Calculated properties

crystal  space group  measured  functional  result
triclinic C7H5KO5S  P-1  volume = 11.54 Å³/atom (293 K, diffraction)  r2SCAN+rVV10  atomic volume 11 A^3/atom
triclinic C13H14Br2  P-1  -  r2SCAN+rVV10  mean Bader basin volume V_Bader of C 9.8 Å3; mean Bader basin volume V_Bader of H 6.9 Å3; mean Bader basin volume V_Bader of Br 36.4 Å3
orthorhombic Hf2In3  Fdd2  -  DFT-r2SCAN  ωp 3.21 eV; Fermi-surface rms average of vF 4.57 ×10⁵ m/s; product of resistivity and mean free path 23.4 ×10⁻¹⁶ Ω m²; smallest intraband plasma frequency 2.76 eV; largest principal plasma frequency 3.84 eV; best-axis ρλ 17.3 ×10⁻¹⁶ Ω m²
LaNiRuSi2  I-4m2  -  DFT-r2SCAN  per-atom electron population of the occupied La(5d) states 2.3; DOS-weighted average of E − EF over occupied La 5d states -2.89 eV; per-atom electron population of the occupied La(4f) states 0.2; DOS-weighted average of E − EF over occupied La 4f states -2.13 eV; per-atom electron population of the occupied Ni(3d) states 8.8; DOS-weighted average of E − EF over occupied Ni 3d states -2.54 eV
cubic Cu7Ag  Fm-3m  -  DFT-r2SCAN  ΔHf 0.1 eV per atom
triclinic CeAgH2Br8  P-1  -  r2SCAN+rVV10 shifted to the HSE06 gap  computed excess of the optical onset over the energy gap 0.02 eV; E_onset (direct absorption, α = 10/μm) 1.16 eV; direct contribution to the absorption coefficient at 589 nm 8.2 per μm; ideal solar conversion efficiency of a 0.5 micron thick PV cell without phonon-assisted absorption 32.3 %
triclinic C18H14MnN8O4  P-1  -  r2SCAN+rVV10  bulk modulus B0 15 GPa
monoclinic RbBiAuCl6  C2  -  r2SCAN+rVV10  spacing between the uppermost valence band and the next one of like spin 0.80 eV